Simulation summary

| crystal | space group | case | method | remark | mean atomic volume [Å³ per atom] | measured |
|---|---|---|---|---|---|---|
| cubic Zn3BeS4 | P-43m | - | DFT-LDA | - | 17.3 | - |
| CMo2 | P-3m1 | +0.75% biaxial strain in the (10-10) plane | r2SCAN+rVV10 | - | 12.5 | - |
| orthorhombic Zn2OS | Pmmn | - | SevenNet-0 (machine-learned potential) | - | 13.8 | - |
| hexagonal GaAl2NiSr2 | P-6m2 | - | OFR2 | - | 24.6 | - |
| In5P2As2Sb | R3m | - | DFT-LDA | - | 27.7 | - |
| orthorhombic Cu3ZnO4 | Pmm2 | - | rVV10 | doubtful | 11.3 | - |
| tetragonal Ba2AlTaO6 (barium aluminum tantalate) | P4/mmm | - | HISS | - | 12.7 | - |
| tetragonal BaKSeBr | P4/mmm | - | DFT (r2SCAN) | - | 36.2 | - |
| monoclinic Ca4PBiBr2 | P2/m | - | DFT (r2SCAN) | - | 30.1 | - |
| rhombohedral Al2ScRhS6 | R-3 | - | DFT (r2SCAN) | - | 18.6 | - |
| trigonal InLiCs2Cl6 | P-3m1 | - | PET-OMat-S (machine-learned potential) | - | 30.9 | InLiCs2Cl6 (R-3m): volume 28.02 Å³/atom (diffraction) |
| Cu3Au-type Ir3Ti | - | at 2 GPa | PET-OMAD-S (machine-learned potential) | - | 14.0 | Ir3Ti (Pm-3m) at ambient pressure: volume 14.21 Å³/atom (diffraction) |
| monoclinic GaZr2N | Cm | - | r2SCAN+SOC | - | 16.1 | - |
| tetragonal AlNiRh2 | P4/mmm | - | HSEsol | - | 12.3 | - |
| hexagonal Ni6ScP4 | P-6m2 | - | rVV10 | - | 12.3 | - |
| CdIn2SnN4 | I-42m | - | HSEsol | - | 15.1 | - |
| monoclinic Sr3N2 (strontium nitride) | C2/m | - | PET-OMat-S (machine-learned potential) | - | 22.4 | - |
| monoclinic ordered Pd4Sn0.5Ge0.5 | C2/m | - | BEEF-vdW | - | 17.6 | - |
| tetragonal NaRb5S2Te | P4/mmm | - | LAK | - | 50.0 | - |
| monoclinic Cd3ZnSr2Ge2Si2 | C2 | - | hybrid DFT (HSE06) | - | 22.5 | - |
| Hf2GaAs3 | P-4m2 | - | SCAN | - | 18.1 | - |
| GaAl2P3 | Imm2 | +1% uniaxial strain along [100] | DFT (PBEsol) | - | 20.5 | - |
| monoclinic CuAl | P21/m | - | EAM (force field) | doubtful: it relaxed to a cell whose proportions differ from the given one's by over 8% | 14.2 | CuAl (C2/m): volume 14.03 Å³/atom (diffraction) |
| tetragonal SnCuNi2 | I4/mmm | +2% biaxial strain in the (001) plane | DFT (PBEsol) | - | 12.8 | unstrained SnCuNi2 (Fm-3m): volume 13.05 Å³/atom (diffraction) |